DFT results

Ga2NP (R3m) by DFT-PBEsol => density of electronic states g(E) within roughly 0.2 eV on either side of the Fermi level 0.078 states/eV per atom
orthorhombic ordered Si0.125Ge0.875 (Pmm2), neutral native Ge interstitial, silicon-rich, 32 atoms/cell by rVV10 (remark: doubtful: it includes the strain energy of another functional's geometry) => E_f 3.74 eV
ferroelectric lithium niobate (R3c), W dopant on a Nb site, 1 in every 8 substituted by DFT-PBEsol (remark: doubtful) => total magnetic moment per cell 0.278 μB, largest local magnetic moment (spin contribution) 0.062 μB
(100) monoclinic FeCo3 surface (P2/m), 8.4 Å thick film by DFT-PBEsol => net spin moment 1.92 μB/atom
(010) monoclinic Ti6CN5 surface (C2/m), 4.5 Å thick film by DFT-r2SCAN => work function φ 3.08 eV
rhombohedral LaYAl2O6 (R32) by LAK (remark: doubtful: the cell and its end members may not have kept one structure) => YAlO3–LaAlO3 mixing energy (R-3c endmembers as reference) 19.67 meV atom⁻¹
rhombohedral ordered In0.5Ga0.5O (R3m), nanosheet, 4 ML by PBE+D3(BJ) (remark: doubtful) => work function φ 5.24 eV
orthorhombic CrTaO4 (chromium tantalate) (Pmn21), (100) surface plane, 9.1 Å thick film by WC (remark: doubtful: it includes the strain energy of another functional's geometry) => specific surface energy 1.37 J m⁻²
(110) cubic CoCuAl surface (F-43m), 3.9 Å thick film by DFT-PBEsol => density of electronic states g(E) within roughly 0.2 eV on either side of the Fermi level 1.011 states/eV per atom, spin polarization ratio near the Fermi energy -49.30 %, largest local magnetic moment (spin contribution) 1.060 μB
Ca3ZnCu2O6 (P2/m), N substituting for O (site 3 of 4), 16.7% N by DFT-PBE => density of electronic states g(E) within roughly 0.4 eV on either side of the Fermi level 0.240 states/eV per atom
trigonal H2CoO2 (P-3m1), nanosheet, 3 ML by rev-vdW-DF2 => work function φ 2.25 eV
(001) tetragonal Sc2GaN3 surface (I4/mmm), 6.6 Å thick film by DFT-PBEsol => specific surface energy 1.09 J m⁻²
rock-salt PbSe (Fm-3m), (110) surface, 6.6 Å film by DFT-HSE06 => work function φ 4.54 eV
(110) orthorhombic MoReS2Te2 surface (Imm2), 10.2 Å thick film by DFT-PBE => mean NN distance 2.474 angstrom, geometric slab thickness excluding atomic radii 9.389 angstrom, shortest interatomic contact 2.287 angstrom
L10 FePd (P4/mmm), (110) surface, 9.4 Å film by MEAM (force field) => specific surface energy 2.06 J m⁻²
orthorhombic Ba2OI2 (Ibam), Se dopant on an I site, Se doping level: 25% by DFT-PBE => total magnetic moment per cell 1 μB, largest local magnetic moment (spin contribution) 0.425 μB
Li2TaNbS6 (R3), neutral Nb-on-Li antisite (site 2 of 2), 30-atom cell, from the pure elements by DFT-r2SCAN (remark: doubtful: it includes the strain energy of another functional's geometry) => E_f 0.44 eV
(11-20) trigonal Co2Pd surface (P-3m1), 5.3 Å thick film by DFT (LDA) => density of electronic states g(E) within roughly 0.2 eV on either side of the Fermi level 1.135 states/eV per atom, spin polarization ratio near the Fermi energy -77.21 %, largest local magnetic moment (spin contribution) 1.916 μB
CaGaSi3 (Fmm2) by DFT-PBE => average distance between Si and its 5 nearest neighbours 2.596 angstrom
tetragonal CsPbBr3 (cesium lead bromide) (I4/mcm), (100) surface plane, 12.2 Å thick film by PET-OMAD-S (machine-learned potential) => specific surface energy 0.12 J m⁻²
chalcopyrite MgSnAs2 (I-42d), Ga dopant on a Sn site, 1 in every 8 substituted by DFT-PBE => energy of substitution 0.33 eV
HfSi2N4 (Cc), C substituting for N (site 1 of 4), 1 in 16 by HSE06@PBE => calculated HOMO-LUMO gap 1.611 eV, largest local magnetic moment (spin contribution) 0.188 μB
monoclinic ordered Zr0.5Ti0.5Si2 (P21/m), Hf dopant on a Zr site, 1 in every 4 substituted by DFT-PBE => density of electronic states g(E) within roughly 0.4 eV on either side of the Fermi level 0.278 states/eV per atom
4H-germanium by PET-OMAD-S (machine-learned potential) => volume 22.8 Å³ per atom [expt.: Ge (Fd-3m): volume = 22.63 Å³/atom (298 K, diffraction)]